Computed values

Within optB88-vdW, HfPt3S8 in P-3m1, #164 (biaxially strained by -1.5% in the (0001) plane) is found to have a strain energy per atom of 5.617 meV/atom and an avg. in-plane stress (+ = tension) of -3.027 GPa. Within rMS-RPBEl, ZrTiAs in I4/mmm, #139 is found to have an atomic volume of 17.7 Å^3/atom. Within DFT-r2SCAN, GeO2 in Ima2 (-1% uniaxial strain along [100]) (remark: without LO-TO splitting) is found to have a maximum zone-center phonon frequency (no LO-TO splitting) of 1007 1/cm. When unstrained GeO2 (rutile-type, P42/mnm) is measured, the highest zone-centre phonon is 873 cm⁻¹ (300 K, micro-Raman spectroscopy). Be2PN3 in Cmc21 (at 10 GPa) was studied in DD-RSH-CAM, where its theoretical lowest direct band-gap energy E_dir equals 7.565 eV. Ti3MoSi2 in Fmm2, #42 (uniaxial [010] strain of +2%, laterally clamped) was studied in MACE-MPA-0 (machine-learned potential) (remark: without LO-TO splitting), where its maximum zone-center phonon frequency (no LO-TO splitting) equals 325 1/cm. Within DFT (LDA), IrGaGe in F-43m, #216 is found to have a minimum optical phonon frequency ω_min at the Γ point (imaginary modes negative) of 168.6 1/cm. CoGaAl2 in Cmcm, #63 was studied in DFT-PBEsol, where its Debye temperature derived from elastic moduli equals 444.7 K. Al4GaPAs4 in R3m, #160 was studied in HSE12, where its theoretical lowest direct band-gap energy E_dir equals 2.585 eV and its harmonic mean of the directional hole effective masses equals 0.249 m_0. Within DFT-PBEsol, KAuSe in Cmcm is found to have an atomic volume of 29.2 Å^3/atom. As measured, KAuSe (Cmcm) has a volume of 29.27 Å³/atom (diffraction). Within DFT-HSE06, In2GaB6 in R-3m is found to have a minimum optical phonon frequency ω_min at the Γ point (imaginary modes negative) of -44.09 1/cm. InGaAl2N3As in Pm, #6 was studied in PET-MAD-S 1.6 (machine-learned potential), where its atomic volume equals 14.2 Å^3/atom. Within r²SCAN+rVV10, Co2AgAl in P3m1, #156 (-1% uniaxial strain parallel to [1-100]) is found to have a density of states within about 0.2 eV of the Fermi energy of 0.437 states/eV per atom, an average electron speed at the Fermi level of 4.265 10⁵ m/s, a spin polarization P close to the Fermi level of -35.98 % and a maximum site-projected spin moment of 2.081 Bohr magnetons. Within SOGGA11, YAlCO in R-3m is found to have an E_form of -1.67 eV/atom. InGaSe2 in P3m1, #156 (pressure: 1 GPa) was studied in r²SCAN+D4, where its atomic volume equals 26.2 Å^3/atom. Within GW (G₀W₀@PBE), AlN in F-43m (+2% biaxial strain in the (001) plane, other dimensions held) is found to have a theoretical lowest direct band-gap energy E_dir of 5.192 eV. Experimentally, AlN (F-43m) has a smallest direct gap of 5.93 eV (film, spectroscopic ellipsometry). Within DFT-r2SCAN, cobalt digermanide in Pnnm, #58 (same cell size and shape as IrGe2) is found to have a net magnetization of 0.31 Bohr magnetons per atom.